Simulation summary

compound & symmetry & case & method & remark & longitudinal wave speed cL in a polycrystal [km s⁻¹] & polycrystalline transverse sound velocity [km s⁻¹] & elastic-constant Debye temperature TD [K] & measured \\
\hline
elemental silicon & - & - & DFT-r2SCAN & - & 9.034 & 5.454 & 659.5 & longitudinal speed of sound = 8.929 km/s (298 K, quasi-isotropic), transverse speed of sound = 5.34 km/s, Debye temperature = 625 K (diamond type) \\
Eu₃In₄Pd₄ & I4̄3m & - & MACE-MPA-0 (machine-learned potential) & - & 3.210 & 1.339 & 153.1 & - \\
Fe5Mn3 & Im-3m & - & MEAM (force field) & - & 5.845 & 3.176 & 461.6 & - \\
AlInN₃Sc & P3m1 & ordering with P3m1 symmetry, 25% of pairs unlike & DFT-PBEsol & - & 8.042 & 4.642 & 696.9 & - \\
galena (PbS) & Fm-3m & - & SevenNet-l3i5 (machine-learned potential) & - & 3.430 & 1.847 & 204.4 & longitudinal speed of sound = 3460 m/s (NaCl type), transverse speed of sound = 1910 m/s (NaCl type), Debye temperature = 229 K (rock salt, 300 K) \\
B2 MgPd & - & - & MACE-MPA-0 (machine-learned potential) & - & 4.431 & 2.239 & 296.2 & - \\
rock-salt TiN & Fm-3m & - & PET-OMat-S (machine-learned potential) & - & 9.509 & 5.360 & 834.5 & longitudinal speed of sound = 9.4 km/s (Brillouin scattering), transverse speed of sound = 5.72 km/s (Brillouin scattering), Debye temperature = 636 K (B1, calorimetric, computed per mole of metal atoms only, low-temperature specific heat) \\
B1 baria & - & - & PET-OMat-S (machine-learned potential) & - & 4.512 & 2.542 & 300.1 & longitudinal speed of sound = 4.489 km/s (rock salt, 280 K, adiabatic, Hill average of single-crystal constants, ultrasonic pulse), transverse speed of sound = 2.473 km/s (rock salt, 280 K, adiabatic, Hill average of single-crystal constants, ultrasonic pulse), Debye temperature = 370 K (rock salt, calorimetric, from very high temperature heat capacity) \\
InGaAlP3 & Cm & - & DFT-r2SCAN & - & 6.128 & 3.489 & 411.8 & - \\
AsIn₂P & P4̄m2 & - & DFT (LDA) & doubtful: the k-mesh, or the interpolation on it, may be too coarse & 4.227 & 2.233 & 250.1 & - \\
rock-salt nickel monoxide & - & - & MACE-MPA-0 (machine-learned potential) & - & 7.407 & 4.249 & 661.4 & longitudinal speed of sound = 6.6 km/s (293 K), transverse speed of sound = 3.65 km/s (298 K), Debye temperature = 578 K (NaCl type, from elastic constants) \\
mercury(II) selenide & F4̄3m & lattice parameters set to HgS values & DFT-PBEsol & - & 3.350 & 0.815 & 94.06 & unstrained HgSe (zincblende, F-43m): Debye temperature = 151 K (from elastic constants, low-temperature limit) \\
metallic rhodium & - & - & PET-OMAD-S (machine-learned potential) & - & 6.355 & 3.745 & 519.2 & longitudinal speed of sound = 6194 m/s (fcc), transverse speed of sound = 3470 m/s, Debye temperature = 480 K (fcc) \\
L12 Pt₃Ti & Pm3̄m & lattice parameters set to TiAl₃ values & DFT-PBEsol & - & 4.608 & 2.513 & 335.4 & - \\
rock-salt InN & Fm-3m & - & GFN1-xTB (tight binding) & - & 5.430 & 3.107 & 423.0 & InN (P63mc): Debye temperature = 660 K (298 K) \\
pyrite FeS2 & Pa-3 & - & PET-MAD-S 1.6 (machine-learned potential) & - & 7.962 & 4.948 & 688.4 & longitudinal speed of sound = 8.1 km/s (pyrite, isotropic polycrystalline average), transverse speed of sound = 5.05 km/s (pyrite, mean value for mineral), Debye temperature = 630 K (calorimetric, Debye fit near T/theta = 0.3) \\
caesium lead chloride & Pm3̄m & lattice parameters set to CsPbBr₃ values & PET-OMat-S (machine-learned potential) & - & 2.402 & 1.451 & 136.0 & unstrained CsPbCl3 (cubic perovskite, Pm-3m): longitudinal speed of sound = 2.594 km/s (323 K, isotropic Hill average from single-crystal constants, pulse ultrasonic elastic constants), transverse speed of sound = 1.166 km/s (323 K, isotropic Hill average from single-crystal constants, pulse ultrasonic elastic constants), Debye temperature = 119 K (323 K, from elastic constants, from Hill average velocities, pulse ultrasonic elastic constants) \\
Heusler FeRu₂Sn & - & - & MACE-MPA-0 (machine-learned potential) & - & 5.413 & 2.786 & 374.9 & - \\
L12 FePt₃ & - & - & PET-OMat-S (machine-learned potential) & not the ground state & 4.180 & 2.124 & 287.9 & - \\
AlAs₂In₅P₄ & Cm & - & DFT-PBEsol & - & 4.775 & 2.599 & 293.9 & - \\
B1 barium monoselenide & - & - & PBE+SOC & - & 3.731 & 2.145 & 212.6 & - \\
CoTi & Pm3̄m & - & PET-OMat-S (machine-learned potential) & - & 5.849 & 3.046 & 428.8 & Debye temperature = 400 K (from elastic constants, quoted from Siethoff) \\
Hf4CN3 & Pm-3m & - & PET-MAD-S 1.6 (machine-learned potential) & - & 5.805 & 3.389 & 490.8 & - \\
MnO₆Sr₂Ti & Fm3̄m & - & SevenNet-0 (machine-learned potential) & not the ground state & 6.741 & 3.937 & 570.9 & - \\
AlMoOs₂ & Fm3̄m & - & MACE-MPA-0 (machine-learned potential) & - & 5.733 & 2.468 & 342.8 & - \\
B1 zirconium(III) nitride & - & - & PET-MAD-S 1.6 (machine-learned potential) & - & 7.327 & 4.289 & 615.7 & Debye temperature = 515 K (B1, calorimetric, computed per mole of metal atoms only, low-temperature specific heat) \\
O₃SnZr & Pm3̄m & lattice parameters set to PbZrO₃ values & PET-OMAD-S (machine-learned potential) & - & 6.437 & 3.424 & 470.5 & - \\
rock-salt SnSe & Fm-3m & - & DFT-r2SCAN & - & 3.981 & 2.298 & 252.3 & SnSe (Pnma): longitudinal speed of sound = 2730 m/s (ultrasonic pulse echo), transverse speed of sound = 1250 m/s (ultrasonic pulse echo); SnSe (orthorhombic distorted rock salt, Pnma): Debye temperature = 188 K (300 K) \\
simple cubic arsenic & - & - & PET-MAD-S 1.6 (machine-learned potential) & - & 4.197 & 2.110 & 259.7 & As (phase not stated): Debye temperature = 282 K (low temperature limit) \\
platinum & - & - & CHGNet 0.3.0 (machine-learned potential) & - & 3.639 & 1.152 & 155.9 & longitudinal speed of sound = 3.96 km/s (polycrystal, 293 K), transverse speed of sound = 1.79 km/s (ultrasonic), Debye temperature = 240 K (calorimetric, low-temperature limit) \\
TaZr & Cmmm & - & DFT-PBEsol & - & 4.027 & 1.732 & 216.7 & - \\
palladium monosilicide & Pm3̄m & - & PET-OMat-S (machine-learned potential) & - & 4.908 & 1.467 & 205.2 & - \\